First-principles data

| Formula | Symmetry | Case | Theory | Remark | Calculated bandgap [eV] | experiment |
|---|---|---|---|---|---|---|
| SrHfV2O8 | C2/m, #12 | uniaxial [001] strain of -1.5% | r2SCAN0 | - | 5.63 | - |
| TiPd | P4/nmm, #129 | at the lattice parameters of TiAg | GGA-PBEsol | - | 0.00 | - |
| Zn3Se2Te | Imm2, #44 | ε_biax = -1.5% in the (001) plane | MS2 | - | 1.32 | - |
| BaInAlTe4 | P4/nbm | - | DD-r2SCANH | - | 2.04 | - |
| TlHF2 | R-3m, #166 | uniaxial [0001] strain of +1%, laterally clamped | HSE | - | 4.92 | - |
| CoNiAgIr | Pmm2 | on the lattice of CoNiAgCu | HSE | - | 0.00 | - |
| AgHg2ScSe4 | I-42m, #121 | at the lattice parameters of AgHg2AlSe4 | HSE | - | 1.53 | - |
| Sr2MnO2F2 | I4/mmm | - | r²SCAN | not the ground state; doubtful: the run may have ended in a false, metastable or unconverged electronic or spin state | 0.00 | - |
| CdZn3Se4 | P-4m2, #115 | ε_biax = +1.5% in the (110) plane | PBEsol+U | - | 1.05 | CdZn3Se4 (alloy, F-43m): band gap 2.46 eV (film, 15 K, photoluminescence) |
| TaNbBi2 | Pmm2 | +2% biaxial strain in the (010) plane, other dimensions held | HISS | - | 0.00 | - |
| InGa5Al2O12 | P1, #1 | - | DFT-LDA | - | 2.63 | - |
| AuSnBi | P3m1, #156 | - | HSE | - | 0.00 | - |
| SrCaPt3Zn | R3m | +0.75% uniaxial strain along [1-100] | HSE | - | 0.00 | - |
| galena (lead sulfide) | Fm-3m, #225 | uniaxial [110] strain of +1%, laterally clamped | HSE | - | 0.85 | unstrained PbS (cubic, Fm-3m): band gap 0.41 eV (298 K) |
| KAlSe2 | I-42d, #122 | - | DSH | - | 4.58 | - |
| PtIr2Cu3 | P-6m2, #187 | ε_biax = +1.5% in the (0001) plane | HSE | - | 0.00 | - |